Simulation summary

DFT (r2SCAN) run on trigonal TaMoN [P3m1] finished: average DOS within approximately ±0.2 eV of the Fermi level = 0.593 states/eV per atom, avg. Fermi velocity vF = 5.805 10⁵ m/s, modulus of rigidity (Hill average) = 91.15 GPa, modulus of elasticity (Hill average) = 247.2 GPa, second-order elastic constant C11 = 408.1 GPa, second-order elastic constant C12 = 158.3 GPa
DFT-PBEsol run on CsCl-type RuAl, at 6 GPa finished: average volume per atom = 12.8 Å³ per atom; vs lab value: RuAl (Pm-3m) at ambient pressure: volume = 13.39 Å³/atom (diffraction)
DFT-PBEsol run on zinc-blende CdS [F-43m], -3.6% biaxial strain in the (001) plane finished: orientationally averaged effective hole mass (harmonic average) = 0.254 m0, modulus of rigidity (Hill average) = 15.76 GPa, modulus of elasticity (Hill average) = 43.84 GPa, strain energy Es = 10.40 meV atom⁻¹, mean biaxial stress (tension positive) = -1.908 GPa; vs lab value: unstrained CdS (P63mc): Young's modulus = 42 GPa; unstrained CdS (hexagonal, P63mc): shear modulus = 15 GPa (293 K, polycrystal average from single-crystal data); unstrained CdS (wurtzite, zincblende): hole mass = 0.8 m_e (300 K)
DFT (LDA) run on trigonal B₂AlP₂Sb [P3m1] finished: lowest Γ-point phonon frequency excluding acoustic modes (imaginary reported as negative) = 93.98 cm^-1
DFT (r2SCAN) run on tetragonal PdSiGe [I4̄m2] finished: average volume per atom = 17.1 Å³ per atom
DFT-PBE run on rhombohedral AlVC₂ [R3̄m] finished: heat of formation = -0.02 eV atom⁻¹
DFT-PBEsol run on tetragonal GaAlN₂ [P4/mmm], under uniaxial strain of -1.5% in the [110] direction finished: isotropic aggregate VP = 9.272 km s⁻¹, isotropic aggregate VS = 5.648 km s⁻¹, Debye temperature ΘD from the average sound velocity = 898.5 K
DFT (r2SCAN) run on 4H-Ag [P6₃/mmc], initial symmetry P63/mmc finished: basal-plane resistivity due to electron-phonon scattering at 300 K = 1.997 uOhm cm, phonon-limited resistivity along the c axis at 300 K = 1.877 uOhm cm, electron-phonon mass enhancement parameter λ = 0.151, mean free path of electrons at 300 K = 45.38 nm; vs lab value: Ag (Fm-3m): resistivity = 1.6 μΩ cm (300 K), electron–phonon coupling constant = 0.13 (recommended thermodynamic lambda); Ag (fcc, Fm-3m): resistivity = 1.61 μΩ cm (298 K)
revTPSS run on trigonal CaZn₂P₂ [P3̄m1] finished: calculated minimum direct band gap = 1.164 eV
DFT (r2SCAN) run on cubic NbW [Pm3̄m] finished: heat of formation = -0.03 eV atom⁻¹
PBE+D4 run on zinc-blende BP [F-43m], +3.38% shear strain between [110] and [001] finished: orientationally averaged effective hole mass (harmonic average) = 0.291 m0, strain energy Es = 7.955 meV atom⁻¹, shear stress σs = 6.606 GPa
DFT (LDA) run on Cu3Au-type Pt₃Sn, at 9 GPa finished: average volume per atom = 15.2 Å³ per atom; vs lab value: Pt3Sn (Pm-3m) at ambient pressure: volume = 16.00 Å³/atom (diffraction)
WC run on zinc-blende SiGe finished: electron effective mass = 0.26 m0
DFT-PBEsol run on tetragonal Ta₂Co [I4/mcm] finished: average DOS within approximately ±0.2 eV of the Fermi level = 0.831 states/eV per atom, isotropically averaged Drude plasma energy = 3.735 eV, intraband plasma energy for polarisation parallel to the basal plane = 3.772 eV, intraband plasma frequency ωp (E ∥ c) = 3.659 eV, orientation-averaged ρλ product = 12.44 10⁻¹⁶ Ω m², (ρλ)_ab = 12.39 10⁻¹⁶ Ω m²
DFT-PBEsol run on CdZn2S2Se [I-4m2] finished: modulus of rigidity (Hill average) = 25.23 GPa, modulus of elasticity (Hill average) = 67.39 GPa, second-order elastic constant C11 = 109.8 GPa, second-order elastic constant C12 = 35.73 GPa, second-order elastic constant C13 = 58.06 GPa
hybrid DFT (HSE06) run on 2H-CuInO2 [P63/mmc], at 8 GPa finished: calculated energy band gap = 1.91 eV
DFT (LDA) run on β-cristobalite SiO₂ [I4̄2d] finished: calculated minimum direct band gap = 5.777 eV; vs lab value: SiO2 (P42/mnm): optical gap = 8.75 eV (single crystal, 290 K, optical absorption threshold)
DFT (r2SCAN) run on ε-HfH2 [I4/mmm] finished: average volume per atom = 8.6 Å³ per atom; vs lab value: volume = 8.79 Å³/atom (diffraction)
DFT (r2SCAN) run on cubic Li₂O [Fm3̄m], +1.5% shear deformation between [001] and [110] finished: calculated energy band gap = 5.74 eV; vs lab value: unstrained Li2O (Fm-3m): band gap = 8.0 eV
DFT-PBEsol run on trigonal Zr₂CB [P3̄m1] finished: average DOS within approximately ±0.2 eV of the Fermi level = 0.411 states/eV per atom, avg. Fermi velocity vF = 5.166 10⁵ m/s, modulus of rigidity (Hill average) = 113.2 GPa, modulus of elasticity (Hill average) = 285.7 GPa, second-order elastic constant C11 = 318.2 GPa, second-order elastic constant C12 = 125.8 GPa
DFT-PBE run on hexagonal TaB₂ finished: average DOS within approximately ±0.2 eV of the Fermi level = 0.332 states/eV per atom, avg. Fermi velocity vF = 8.748 10⁵ m/s
PET-OMAD-S (machine-learned potential) run on cubic VW₃ [Fm3̄m] finished: average volume per atom = 15.0 Å³ per atom
MEAM (force field) run on omega-phase Ti (remark: without LO-TO splitting) finished: highest optical phonon frequency at Γ = 254 cm^-1
DFT-PBEsol run on tetragonal PbTiO3 [P4mm], at 5 GPa finished: relative volume change = -5.208 %